Within r²SCAN, W4IrPt3 (space group No. 42) (+0.8% uniaxial strain parallel to [010]) is found to have a longest distance from W to its first shell of neighbours of 2.834 Å and a mean transverse strain of -0.188 %. Within r²SCAN, UCo2Si2 (space group No. 129) (remark: doubtful: the cell isn't fully relaxed) is found to have a density of states within about 0.2 eV of the Fermi level of 0.946 states/eV per atom, a spin polarisation near the Fermi level of 24.24 % and a largest spin moment on one atom of 1.806 μB. Al2GaSe3 (space group C2/m) was studied in PET-OMAD-S+D3(BJ) (machine-learned potential), where its energy of formation equals -0.57 eV per atom. Sr2PdGa3 (space group No. 194) was studied in r²SCAN, where its volume equals 22.0 Å³ per atom. NiCO3 (space group R-3c) was studied in LDA+U (remark: not the ground state), where its hole mass (harmonic mean over directions) equals 1.586 m_e and its largest spin moment on one atom equals 1.729 μB. In experiments on NiCO3 (R-3c), the ordered moment is 1.9 μB (for Ni, at 4.5 K, by neutron diffraction, on a powder). Co3Pd8 (space group No. 12) was studied in r²SCAN, where its net moment equals 0.81 μB per atom. MoW2C (space group No. 63) was studied in r²SCAN, where its density equals 15.20 g/cm³, its mean distance to the nearest neighbour equals 2.219 Å, its lattice constant a equals 2.955 Å, its lattice constant b equals 9.319 Å, its lattice constant c equals 7.547 Å and its mean distance from the W site to its 2 nearest neighbours equals 2.235 Å. Mn2AlB2 MAB phase was studied in PBEsol+DMFT, where its largest lasting moment of a d shell in the paramagnet equals 0.486 μB, its largest instantaneous moment of a d shell equals 1.872 μB and its mass enhancement of the quasiparticles equals 1.649. ordered Mg0.5Hg0.25Zn0.25S (space group No. 8) (-3% (010) biaxial strain) was studied in HSE06, where its volume equals 22.0 Å³ per atom. Within PET-OMat-S (machine-learned potential), Ba2SrCdTe4 (space group No. 74) (Imma site ordering, fraction of unlike pairs = 62%) is found to have a volume of 39.1 Å³ per atom. Within GGA-PBEsol, MgPbSSe (space group No. 187) (biaxially strained by +1.6% in the (0001) plane, cell otherwise fixed) is found to have an energy relative to the unstrained cell of 4.531 meV/atom and a mean in-plane stress, positive in tension of 1.968 GPa. C40 WAl2 (pressurized to 6 GPa) was studied in WC, where its density of states within about 0.2 eV of the Fermi level equals 0.721 states/eV per atom. Within HSE06, YPd2Al3 (space group P6/mmm) is found to have a lowest optical phonon at the zone centre (negative if imaginary) of 126.2 cm⁻¹. Within GGA-PBEsol, ordered Pt3In0.5Al0.25Ga0.25 (space group No. 139) is found to have a volume of 15.3 Å³ per atom. GeH4 (space group No. 15) was studied in HSE06, where its onset of strong absorption (10 per μm) equals 4.067 eV, its reflectance at 589 nm equals 11.64 %, its refractive index at 589 nm equals 2.036, its extinction coefficient at 589 nm equals 0.000, its refractive index at 193 nm equals 1.750 and its extinction coefficient at 193 nm equals 1.129. Within GGA-PBEsol, LaLuRu2O6 (space group No. 146) is found to have a volume of 12.6 Å³ per atom. Within GGA-PBEsol, Cd3HgZn3S7 (space group No. 160) is found to have a mean electron mass of 0.11 electron masses. Cr5Al (space group No. 12) was studied in r²SCAN, where its bulk modulus equals 237 GPa. V4RhPt (space group No. 216) was studied in GGA-PBEsol, where its volume equals 13.1 Å³ per atom. Within r2SCAN+rVV10, Ni5SnP (space group No. 123) is found to have a volume of 12.0 Å³ per atom. Within SG4, ordered CdSe0.5Te0.5 (space group No. 156) is found to have a volume of 31.2 Å³ per atom. Within GGA-PBEsol, Mn2Hf3Si4 (space group No. 12) (+0.75% (001) biaxial strain) is found to have a volume of 15.2 Å³ per atom. Within r²SCAN, ordered In0.75Ga0.25N (space group No. 166) (pressurized to 5 GPa) is found to have a calculated band gap of 0.95 eV. Ca4Ag3Ge (space group No. 166) (-1.6% uniaxial strain parallel to [11-20]) was studied in r²SCAN, where its volume equals 24.4 Å³ per atom. BiAs3Se6 (space group No. 11) was studied in HSE06, where its volume equals 26.9 Å³ per atom. Within SevenNet-0 (machine-learned potential), NaCuZrO3 (space group No. 63) is found to have a lowest optical phonon at the zone centre (negative if imaginary) of 52.53 cm⁻¹. AlPb2NbO6 (space group No. 38) (using the ScPb2NbO6 cell parameters) was studied in GGA-PBEsol, where its calculated band gap equals 2.34 eV. Within r²SCAN, Hf4InC2Bi (space group No. 187) (using the Hf4InC2Sb cell parameters) is found to have a density of states within about 0.2 eV of the Fermi level of 0.280 states/eV per atom. Pd5AuIn4 (space group P4/mmm) (+3% biaxial strain in the (100) plane) was studied in MS-B86bl, where its density of states within about 0.2 eV of the Fermi level equals 0.348 states/eV per atom. Cr2ZrTiN4 (space group C2/m) (spins up-up-down) was studied in GGA-PBEsol, where its net moment equals 0.05 μB per atom. Within GGA-PBEsol, TaMnNiRh (space group I-4m2) (on the lattice of TaMnIrRh) is found to have a bulk modulus of 146 GPa. LaCoSiP (space group No. 129) was studied in HSE06, where its bulk modulus equals 96 GPa.